Simulation summary

Within r2SCAN+D4, 4H-cadmium bromide is found to have a formation energy of -1.06 eV/atom. In the lab, CdBr2 (R-3m) shows a formation enthalpy of -75.8 kcal/mol (298 K).

Li2ZnO2 [Cm] was studied in DFT-HSE06, where its volume equals 9.9 Å³/atom.

vaterite-type dysprosium borate [C2/c] was studied in r2SCAN+rVV10, where its bulk modulus equals 187 GPa.

cubic Eu2AlTaO6 [Fm-3m] was studied in DFT-HSE06, where its net magnetic moment equals 1.40 μB/atom.

Within DFT-HSE06, Cs2TeF6 [P31c] is found to have a formation energy of -2.54 eV/atom.

trigonal AgScTe2 [P3m1] was studied in DFT-HSE06, where its theoretical least direct gap equals 1.80 eV.

trigonal Cs15Fe2O3 [P321] was studied in DFT-r2SCAN, where its volume equals 95.3 Å³/atom.

rhombohedral Si3N4 (silicon nitride) [R3c] was studied in DFT-PBE, where its formation energy equals -0.91 eV/atom. Experiment gives Si3N4 (P63) a formation enthalpy of -828 kJ/mol, or -1.226 eV/atom (powder, 298.15 K, fluorine combustion calorimetry).

Within DFT-r2SCAN, Cu2HfTeS2 [C2/m] is found to have a density of 6.72 g/cm³, an energy above competing phases of 117 meV/atom and a cohesive energy of 4.54 eV/atom.

Within DFT-PBE, tetragonal PrPt3Si [P4mm] (remark: 4f moments left out) is found to have a net magnetic moment of 0.00 μB/atom.

tetragonal KAuF4 (potassium tetrafluoroaurate) [P4/mcc] was studied in DFT-r2SCAN, where its net magnetic moment equals 0.00 μB/atom.

orthorhombic CsAu4Sb2 [Cmmm] was studied in r2SCAN+rVV10, where its density equals 10.32 g/cm³, its energy above competing phases equals 56 meV/atom, its cohesive energy equals 3.28 eV/atom and its states at Fermi level equals 0.33 per eV per atom.

CaGdAlO4 [C2/m] was studied in DFT-PBE, where its density equals 5.84 g/cm³ and its cohesive energy equals 6.23 eV/atom.

Sm5ZnBi3 [P63/mcm] was studied in DFT-r2SCAN, where its formation energy equals -0.86 eV/atom.

hexagonal MgMn3Co3P4 [P-6m2] was studied in DFT-PBE, where its volume equals 11.8 Å³/atom.

Within r2SCAN+rVV10, orthorhombic TiTcS2Br2 [Imm2] is found to have a density of 4.97 g/cm³ and a cohesive energy of 4.61 eV/atom.